Formula, Symmetry, System, Method, Remark, Result, experimental value
Ge, P43212, "(001) surface, 3.6 Å film, hydrogen-capped", DFT (PBEsol), doubtful: it includes the strain energy of another functional's geometry, E_surf with the bulk solid and H2 molecules as reference states 0.382 J/m², -
ZnWO4, C2/c, "sheet, 1 layer", DFT (PBE), -, ionisation energy 7.7 eV, -
Sc2SeTe2, -, 2D form, HSE03, doubtful, ionisation energy 5.7 eV, -
lithium calcium cadmium germanide Li4CaCdGe2, R-3m, "Sc_Ca center, substituted fraction x = 1/4", DFT (PBE), -, energy of substitution -0.1 eV, -
ordered Ge0.5Si0.5O2, C2, "P_O center (site 2 of 5), substituted fraction x = 1/24", DFT (PBE), -, lattice parameter a 9.197 Å; lattice constant b 5.088 Å; cell parameter along the c axis 9.030 Å; average distance from the dopant site to its 2 nearest neighbors 2.292 Å; lattice volume change on a per-atom basis 2.319 %, -
TiSi2O6, C222, "Nb_Ti center, substituted fraction x = 1/4", DFT (PBEsol), doubtful, largest atomic spin magnetic moment 0.334 μ_B, -
BaPtSi3, I4mm, "(100) surface, 8.8 Å film", DFT-LDA, -, E_vac − EF 3.6 eV, -
rock-salt InTe, -, "(001) slab, 15.7 Å thick film", PET-OMAD-S (machine-learned potential), -, surface energy γ 0.2 J/m², -
chalcopyrite InAgSe2, -, "(110) slab, 6.4 Å thick film", rev-vdW-DF2, -, electron affinity (EA) 4.5 eV, -
platinum bismuth antimonide Pt4BiSb7, R3, -, PET-OMat-S (machine-learned potential), -, VRH shear modulus G 48.20 GPa; Young's modulus (Voigt–Reuss–Hill average) 124.8 GPa; maximum zone-centre phonon frequency ω_max of the modelled cell 181.1 cm⁻¹; mixing energy relative to PtBi2 and PtSb2 in the Pa-3 structure 6.330 meV/atom; VRH Poisson's ratio 0.295; vL (polycrystal) 3.933 km s⁻¹, -
Ni3AgCu2Sn2, Cmmm, "neutral Sn-on-Cu antisite (next to 8 Ni and 4 Sn), 32-atom cell", DFT (PBE), -, N(E) within ~0.4 eV of EF 0.495 states/eV per atom, -
Hg2CdSeTe2, P3m1, -, DFT (PBEsol), -, lattice parameter a 4.519 Å; cell parameter along the c axis 11.06 Å, -
ordered Hg0.5Zn0.5Te, R3m, "(11-20) slab, 6.7 Å thick film", DFT (PBEsol), -, ionisation energy 5.1 eV, -
WTeS, C2/m, "2D form, N = 2 layers", r2SCAN meta-GGA, -, electron effective mass 0.53 m_e, -
PdNi intermetallic, -, "film with its surfaces parallel to the (100) planes, parent-cubic {111} orientation, thickness of about 13 Å, with replacement of the outermost palladium by platinum", DFT (PBEsol), -, E_vac − EF 5.5 eV, -
HgSbS3, -, sheet, PBEsol+D3, -, reciprocal of the direction-averaged inverse hole effective mass 0.430 m_e, -
CoPtSi2, Pmn21, -, r2SCAN meta-GGA, -, N(E) within ~0.2 eV of EF 0.166 states/eV per atom, -
Co2FeAl intermetallic, P4/mmm, -, DFT (PBEsol), -, N(E) within ~0.4 eV of EF 0.456 states/eV per atom; degree of spin polarisation around EF -10.01 %; largest atomic spin magnetic moment 2.833 μ_B, "CoFe0.5Al0.5 (Pm-3m): ordered moment = 2.68 μB (film, 10 nm, for Fe, 300 K, XMCD sum rules)"
SrCd, Pm-3m, "K substituting for Sr, 1 in 16", r2SCAN meta-GGA, -, energy of substitution 1.0 eV, -
Sn2HfSiO8, Cmm2, "neutral v_O center (site 4 of 4), 24-atom supercell, referenced to the pure elements", DFT (PBEsol), -, E_form 4.3 eV, -
scandium titanium nitride Sc2TiN3, Immm, -, DFT (PBE), -, mean Sc–neighbor distance (6 nearest neighbors) 2.227 Å, -
SnGe3Te4, Cm, "(010) surface, 6.3 Å film", MS2, -, electron affinity (EA) 4.4 eV, -
lead cadmium arsenide Pb2CdAs2, Cmc2_1, "(100) slab, 6.7 Å thick film", DFT (PBEsol), -, electron affinity (EA) 3.8 eV, -
TiWAl4 intermetallic, Amm2, -, SevenNet-l3i5 (machine-learned potential), -, B0 129 GPa, -
WMo2C3, P-6m2, "V substituting for W, 1 in 4", r2SCAN meta-GGA, -, energy of substitution 0.0 eV, -
Li6AgZn, R-3m, "(10-10) surface, 5.2 Å film", PET-OMat-S (machine-learned potential), -, surface energy γ 0.5 J/m², -
ordered In0.5Ga0.5P, P3m1, "(11-20) slab, 10.0 Å thick film", LAK, -, computed lowest direct bandgap 2.153 eV, "bulk In0.5Ga0.5P (alloy, F-43m): band gap = 1.9 eV (295 K)"
Hf4ZnSn intermetallic, C2/m, -, DFT (PBEsol), -, computed electronic band gap 0.0 eV, -
Ge3SSeTe, Cm, "(010) surface, 4.0 Å film", DFT-LDA, -, electron affinity (EA) 4.0 eV, -
ordered AlP0.5As0.5, R3m, -, DFT (PBEsol), -, elastic tensor component C13 42.11 GPa; elastic tensor component C33 153.4 GPa; elastic tensor component C44 37.61 GPa, -
indium gallium phosphide InGa2P3, Cmc2_1, "(110) slab, 3.9 Å thick film", HSE06@PBE, -, computed lowest direct bandgap 2.976 eV, -
A-type La2O3, -, "Y_La center, substituted fraction x = 1/12", HSE06 hybrid DFT, -, computed width of the largest electronic gap close to EF 5.224 eV; computed E_gap (HOMO-LUMO) 5.224 eV, undoped La2O3 (P-3m1): band gap = 6.0 eV (approximate)